Computed values

Within r²SCAN+D3(BJ), Si2CGe in I-42d is found to have a bulk modulus of 140 GPa.
A film with its surfaces parallel to the (001) planes of Co (about 14 Å thick) was studied in r2SCAN, where its work function equals 4.41 eV.
The (11-20) face of InGaAlAs3 in P3m1 (6.3 Å film) was studied in HSE06, where its calculated smallest direct gap equals 1.278 eV.
A 2D sheet of Janus SnSSe in P3m1 (1 layer) was studied in r²SCAN+rVV10, where its calculated VBM–CBM gap equals 1.30 eV. Experiment gives SnSSe (alloy, P-3m1) a band gap of 1.59 eV (nanostructure, diffuse reflectance).
Within r2SCAN, the (11-20) face of TaNbC2 in P-6m2 (9.3 Å film) is found to have a work function of 4.06 eV.
Within r2SCAN, the (11-20) surface of PtAg3Cu4 in R3m (5.4 Å film) is found to have a work function of 4.31 eV.
Within r2SCAN, SnSi2 in C2/m is found to have an average DOS within approximately ±0.4 eV of the Fermi level of 0.117 states/eV per atom.
Within WC, Pb4SeS3 in Pm-3m (remark: doubtful: it includes the strain energy of another functional's geometry) is found to have an E_mix (ref. PbSe and PbS, both Fm-3m) of 10.31 meV per atom.
Ga2ScN3 in Cm was studied in MACE-MPA-0 (machine-learned potential), where its bulk modulus equals 130 GPa.
Within PET-OMat-S (machine-learned potential), Cd2ZnSeTe2 in Imm2 (remark: without LO-TO splitting) is found to have a maximum zone-center phonon frequency (no LO-TO splitting) of 176 cm-1.
N_O (site 1 of 5) in In2PO5 in P-1 (1 in 20) was studied in revPBE+D3(BJ), where its net magnetic moment of the simulation cell (spin only) equals 1 μB and its largest local magnetic moment (spin contribution) equals 0.560 μB.
The (100) face of Cd3SeS2 in Imm2 (4.2 Å film) was studied in r²SCAN+D3(BJ), where its valence band maximum below the vacuum level equals 6.14 eV.
Neutral Va_Al (site 3 of 4) in Ta3Al5 in Pmmm (32-atom cell) was studied in PBE, where its average DOS within approximately ±0.4 eV of the Fermi level equals 0.497 states/eV per atom.
A 2D sheet of InTeI in P21/c (1 layer) was studied in PET-OMat-S+D3(BJ) (machine-learned potential), where its energy of cleavage equals 0.26 J m-2.
Within rSCAN, the (010) surface of HfO2 in Pca21 (5.1 Å film) is found to have a conduction band minimum below the vacuum level of 3.71 eV. Experimentally, HfO2 (phase not stated) has an electron affinity of 2.7 eV.
Within PBEsol, Si3Ge5 in P-43m is found to have a formation energy from the elements of 0.02 eV atom⁻¹.
Mn_Sc (site 3 of 3) in Sc7AlN8 in Cmmm (1 in 14) was studied in LDA (remark: doubtful: the run may have ended in a false, metastable or unconverged electronic or spin state), where its substitution energy equals 4.27 eV.
Within PBE+D3(BJ), a sheet of In2GaSe2S in Cm (1 layer) is found to have a calculated VBM–CBM gap of 1.59 eV.
Within AM05, K2PdCl6 in Fm-3m is found to have a calculated maximum bandgap in the neighbourhood of the Fermi energy of 3.946 eV and a calculated energy gap between occupied and unoccupied states of 0.990 eV.
Within LDA, a film with its surfaces parallel to the (100) planes of NbV (about 8 Å thick, with W for the outermost V) (remark: doubtful) is found to have an average DOS within approximately ±0.2 eV of the Fermi level of 1.203 states/eV per atom.
TaN in P-6m2 (under -2.4% of biaxial strain in the (0001) plane) was studied in PBE+rVV10L, where its average DOS within approximately ±0.4 eV of the Fermi level equals 0.047 states/eV per atom.
A 2D sheet of In3GaSe4 in Pm (1 layer) was studied in PBE0@PBE, where its calculated smallest direct gap equals 3.079 eV.
Within HSE06, Pb3S2Se in Immm is found to have a calculated maximum bandgap in the neighbourhood of the Fermi energy of 0.673 eV and a calculated energy gap between occupied and unoccupied states of 0.673 eV.
Neutral Va_Ge (site 2 of 3) in Sn2Ge3Si7 in P3m1 (36-atom cell) was studied in r²SCAN+rVV10, where its average DOS within approximately ±0.4 eV of the Fermi level equals 0.204 states/eV per atom.
NaLi7F8 in Fm-3m was studied in SevenNet-0+D3(BJ) (machine-learned potential), where its bulk modulus equals 61 GPa.
diamond-cubic Ge in Fd-3m was studied in PBE, where its mean atomic volume equals 24.0 Å^3/atom. When it is measured, the volume is 22.64 Å³/atom (298 K, diffraction).
Within r2SCAN, SrAu2Se4 in I41/a is found to have a calculated maximum bandgap in the neighbourhood of the Fermi energy of 0.554 eV and a calculated energy gap between occupied and unoccupied states of 0.554 eV.
Within r²SCAN+rVV10, TiWS4 in Cm is found to have an average DOS within approximately ±0.4 eV of the Fermi level of 0.280 states/eV per atom.
Within SevenNet-l3i5 (machine-learned potential), neutral Va_N (site 7 of 8) in SiGe5N8 in Pm (28-atom cell, from the pure elements) is found to have an E_f of 2.51 eV.
Within HSE06, CsAlBr4 in Pnma is found to have a calculated smallest direct gap of 5.461 eV.
The (001) face of Ba2TiO4 in I4/mmm (20.2 Å film) was studied in PET-OMat-S (machine-learned potential), where its surface energy equals 0.31 J m-2.
Neutral Va_O (next to 1 Zr) in Pb2ZrTiO6 in I4mm (30-atom cell) was studied in PBE, where its mean radial displacement of the defect's first coordination shell (positive outward) equals 0.024 angstrom and its greatest distance moved by any host atom equals 0.069 angstrom.